Computed values

Q: What does DFT-PBEsol give for SnC3Si6 (space group Cm, no. 8)?
A: The vt (polycrystal) is 4.698 km/s and the Debye temperature from elastic constants is 629.4 K.

Task: estimate the DFT-r2SCAN result for ordered Ba0.75Sr0.25O2 (space group Imm2, no. 44).
Answer: vt (polycrystal) 1.774 km/s and Debye temperature from elastic constants 218.9 K

Q: What does DFT-PBEsol give for RhCoSi4 (space group P4/mmm, no. 123)?
A: The vt (polycrystal) is 3.252 km/s and the Debye temperature from elastic constants is 456.0 K.

Q: What does MACE-MPA-0 (machine-learned potential) give for ordered Sr0.5Ca1.5SnO4 (space group Pm, no. 6)?
A: The vt (polycrystal) is 3.400 km/s and the Debye temperature from elastic constants is 468.8 K.

Task: estimate the DFT-HSE06 result for Ga2CoNb (space group P4/mmm, no. 123).
Answer: vt (polycrystal) 3.087 km/s and Debye temperature from elastic constants 422.4 K

Task: estimate the PET-MAD-S 1.6 (machine-learned potential) result for ordered Ga0.5Al0.5P0.5Sb0.5 (space group P222_1, no. 17).
Answer: vt (polycrystal) 2.898 km/s and Debye temperature from elastic constants 330.2 K

Task: estimate the DFT-PBEsol result for K2HgSiS2Se2 (space group C2).
Answer: vt (polycrystal) 1.811 km/s and Debye temperature from elastic constants 205.2 K

Q: What does DFT-PBEsol give for In2TlSc3Te6 (space group C2/m, no. 12)?
A: The vt (polycrystal) is 1.961 km/s and the Debye temperature from elastic constants is 209.8 K.

Task: estimate the PET-OMat-S (machine-learned potential) result for ordered Mg0.25Hg0.5Zn0.25Te0.5S0.5 (space group Fmm2, no. 42).
Answer: vt (polycrystal) 1.680 km/s and Debye temperature from elastic constants 182.7 K

Q: What does DFT-PBEsol give for TiBa2OS3 (space group Immm, no. 71)?
A: The vt (polycrystal) is 2.759 km/s and the Debye temperature from elastic constants is 328.2 K.

Q: What does DFT-HSE06 give for AgCuAu6Sc4 (space group I4mm, no. 107)?
A: The vt (polycrystal) is 2.032 km/s and the Debye temperature from elastic constants is 258.3 K.

Task: estimate the DFT-PBEsol result for ordered Mg0.25Zn0.75S0.25Te0.25Se0.5 (space group Pmm2, no. 25).
Answer: vt (polycrystal) 2.234 km/s and Debye temperature from elastic constants 259.3 K

Q: What does PET-OMAD-S (machine-learned potential) give for In6BiSbTe4 (space group C2/m)?
A: The vt (polycrystal) is 1.556 km/s and the Debye temperature from elastic constants is 169.4 K.

Q: What does DFT-PBEsol give for Pt4AsP6N (space group P1)?
A: The vt (polycrystal) is 3.253 km/s and the Debye temperature from elastic constants is 436.1 K.

Task: estimate the DFT-PBEsol result for BeMgCd4Se5Te (space group Cm, no. 8).
Answer: vt (polycrystal) 1.785 km/s and Debye temperature from elastic constants 200.0 K

Task: estimate the DFT-PBEsol result for Si2C3 (space group C2/m, no. 12).
Answer: vt (polycrystal) 6.833 km/s and Debye temperature from elastic constants 1050 K

Task: estimate the PET-OMat-S (machine-learned potential) result for PbInFe2 (space group Imm2, no. 44).
Answer: vt (polycrystal) 1.927 km/s and Debye temperature from elastic constants 240.2 K

Task: estimate the rVV10 result for ZnCu3O4 (space group Pm-3m).
Answer: vt (polycrystal) 2.442 km/s and Debye temperature from elastic constants 383.3 K

Task: estimate the DFT-PBEsol result for ordered FrRb0.5K1.5H3 (space group Cm, no. 8).
Answer: vt (polycrystal) 1.613 km/s, Debye temperature from elastic constants 179.2 K and harmonic average of the effective mass of holes over crystal directions 0.701 m_0

Q: What does SevenNet-l3i5 (machine-learned potential) give for HfTi3Ru2Pt2Sb4 (space group C2)?
A: The vt (polycrystal) is 2.070 km/s and the Debye temperature from elastic constants is 255.1 K.

Task: estimate the DFT-PBEsol result for Al7PSb6 (space group I-4m2, no. 119).
Answer: vt (polycrystal) 2.737 km/s and Debye temperature from elastic constants 299.6 K

Task: estimate the DFT-PBEsol result for Zn5SSe3Te (space group Imm2).
Answer: vt (polycrystal) 2.320 km/s and Debye temperature from elastic constants 272.5 K

Task: estimate the DFT-HSE06 result for K2AuBrCl3 (space group Amm2).
Answer: vt (polycrystal) 1.357 km/s and Debye temperature from elastic constants 141.9 K

Q: What does DFT-r2SCAN give for CrMgCl6 (space group R-3, no. 148)?
A: The vt (polycrystal) is 2.779 km/s and the Debye temperature from elastic constants is 330.5 K.

Task: estimate the DFT (LDA) result for RbCN (space group Pmmn, no. 59).
Answer: vt (polycrystal) 1.391 km/s and Debye temperature from elastic constants 163.1 K

Q: What does PET-OMat-S (machine-learned potential) give for BaPt4Au (space group P-6m2)?
A: The vt (polycrystal) is 1.972 km/s and the Debye temperature from elastic constants is 240.7 K.

Q: What does DFT-PBEsol give for SnZnSbP (space group Cc, no. 9)?
A: The vt (polycrystal) is 2.428 km/s and the Debye temperature from elastic constants is 270.7 K.

Task: estimate the SevenNet-l3i5 (machine-learned potential) result for Zn4HgCdS4Se2 (space group Cm, no. 8).
Answer: vt (polycrystal) 2.015 km/s and Debye temperature from elastic constants 236.2 K

Q: What does DFT-PBEsol give for alpha-quartz SiO2 (space group P3221)?
A: The vt (polycrystal) is 3.917 km/s and the Debye temperature from elastic constants is 540.6 K.
In the lab, SiO2 (P3221) shows a transverse speed of sound of 4.09 km/s (295 K, Voigt-Reuss-Hill average of measured elastic constants) and a Debye temperature of 572 K (alpha-quartz, single crystal, 298 K, from elastic constants).

Task: estimate the PET-OMat-S (machine-learned potential) result for Ti4Hf2CN3 (space group C2, no. 5).
Answer: vt (polycrystal) 3.818 km/s and Debye temperature from elastic constants 541.4 K

Task: estimate the PET-OMat-S (machine-learned potential) result for Cd4Se3O (space group P-43m, no. 215).
Answer: vt (polycrystal) 1.561 km/s and Debye temperature from elastic constants 176.9 K

Q: What does PET-OMat-S (machine-learned potential) give for Cu2BeGeTe3Se (space group P1, no. 1)?
A: The vt (polycrystal) is 2.173 km/s and the Debye temperature from elastic constants is 247.6 K.